{"formula": "Ga4Mn5Zn", "sg": "P4/mmm", "xc": "r2SCAN", "shear modulus [GPa]": 58, "elastic modulus (E) [GPa]": 144}
{"formula": "Mn5O8", "sg": "C2/m", "xc": "Boltzmann equation in r2SCAN", "off-diagonal share of the lattice thermal conductivity at 300 K from r2SCAN Boltzmann transport [%]": 2.82, "mode-averaged phonon linewidth normalized by frequency at 300 K with the r2SCAN meta-GGA [%]": 1.1}
{"formula": "D03-ordered triiron aluminide", "xc": "r2SCAN+DMFT at 600 K with a fixed double counting, paramagnetic, with an assumed rate for phonons", "electrical resistivity at 600 K from dynamical mean-field theory [uOhm cm]": 197, "DFT+DMFT thermopower S(600 K) [μV K⁻¹]": -27.5}
{"formula": "Sr4GaSi3", "sg": "Pmm2", "xc": "PBEsol", "bulk elastic modulus [GPa]": 43}
{"formula": "kyanite-type Al2GeO5", "sg": "P-1", "xc": "Boltzmann equation in r2SCAN", "off-diagonal share of the lattice thermal conductivity at 300 K from r2SCAN Boltzmann transport [%]": 2.98, "ratio of κL in the most conductive direction to that in the least conductive at 300 K (Boltzmann transport, r²SCAN)": 1.26, "minimum over directions of the lattice thermal conductivity κl at 300 K from r2SCAN Boltzmann transport [W/m·K]": 19.13, "average frequency-normalised phonon linewidth at 300 K (Boltzmann transport, r2SCAN) [%]": 0.81, "r2SCAN BTE lattice thermal conductivity at 300 K, averaged over x, y and z [W/m·K]": 21.35, "average lattice thermal conductivity at 300 K for a grain size of 20 nm (r2SCAN) [W/m·K]": 5.24}
{"formula": "InSbSn", "sg": "P3m1", "xc": "r2SCAN+rVV10", "formation energy from the elements [eV/atom]": -0.03}
{"formula": "Mn6Fe7", "sg": "I4/mmm", "xc": "r2SCAN, from the optical spectrum", "plasma frequency ωp of the free electrons [eV]": 3.43}
{"formula": "cubic barium stannate", "sg": "Pm-3m", "xc": "r2SCAN+rVV10", "lattice contribution to the thermal conductivity along a at 300 K (Boltzmann transport, r2SCAN functional) [W/m·K]": 9.09, "b-axis lattice thermal conductivity at 300 K from the Boltzmann transport equation with r2SCAN [W/m·K]": 9.09, "c-axis lattice thermal conductivity at 300 K from the Boltzmann transport equation with r2SCAN [W/m·K]": 9.09, "phonon mean free path at 50% cumulative lattice thermal conductivity at 300 K (BTE, r2SCAN) [nm]": 16.2, "isotope-pure κph at T = 300 K, averaged over directions (BTE, r2SCAN) [W/m·K]": 9.20, "r2SCAN BTE 4ph share of heat-carrying phonon scattering at T = 300 K [%]": 11.0, "lab value": "thermal conductivity 13.2 W/(m K) (single crystal, 300 K, 3-omega)"}